DFT results

Cu2ZnSi0.25Sn0.75S4 [Pmn21, No. 31], chemically disordered alloy by r²SCAN -> atomic volume 19.3 Å³/atom
rocksalt tin(II) selenide [Fm-3m, No. 225] by r2SCAN+rVV10 -> atomic volume 26.8 Å³/atom; vs experiment: volume 27.27 Å³/atom (diffraction)
Sn0.25Cd0.75S [P63mc, No. 186], chemically disordered alloy by r2SCAN+rVV10 (remark: The cell didn't keep the structure that is given, since its atoms moved up to 2.0 Å from their sites and it was strained by 5%, so its values are those of a distorted form) -> atomic volume 25.6 Å³/atom
Ca2.25Sr0.75SiO [Pnma, No. 62], chemically disordered alloy by r2SCAN+rVV10 -> atomic volume 21.7 Å³/atom
GeMoO4 [I41md, No. 109] by r²SCAN -> atomic volume 10.4 Å³/atom
Fe5O7 [Cm, No. 8] by r2SCAN+U -> atomic volume 9.8 Å³/atom
Zr6C3N2 [C2/m, No. 12] by r²SCAN -> atomic volume 13.9 Å³/atom
SnSbSe2Br [P21/m, No. 11] by r2SCAN+rVV10 -> atomic volume 30.0 Å³/atom
Cu0.267Pb0.733S [Fm-3m, No. 225], chemically disordered alloy by r2SCAN+rVV10 (remark: The cell didn't keep the structure that is given, since its atoms moved up to 1.3 Å from their sites, so its values are those of a distorted form) -> atomic volume 23.8 Å³/atom
Sc2SeS2 [Immm, No. 71] by r²SCAN -> atomic volume 22.8 Å³/atom
Nb3.667V1.333Se4 [I4/m], random alloy by r²SCAN -> atomic volume 18.7 Å³/atom
Ni2FeO4 [Fd-3m, No. 227] by r²SCAN -> atomic volume 9.8 Å³/atom
nickel(II) tungstate [P2/c, No. 13] by r2SCAN+U -> atomic volume 10.7 Å³/atom; vs experiment: volume 10.65 Å³/atom (diffraction)
DyFe2SiC [Cmcm, No. 63] by r²SCAN -> atomic volume 13.5 Å³/atom
Cr0.75Mo0.25P4 [C2/c, No. 15], chemically disordered alloy by r²SCAN -> atomic volume 15.7 Å³/atom
Zn0.25Cr0.75Pt3 [Pm-3m, No. 221], chemically disordered alloy by r²SCAN -> atomic volume 14.8 Å³/atom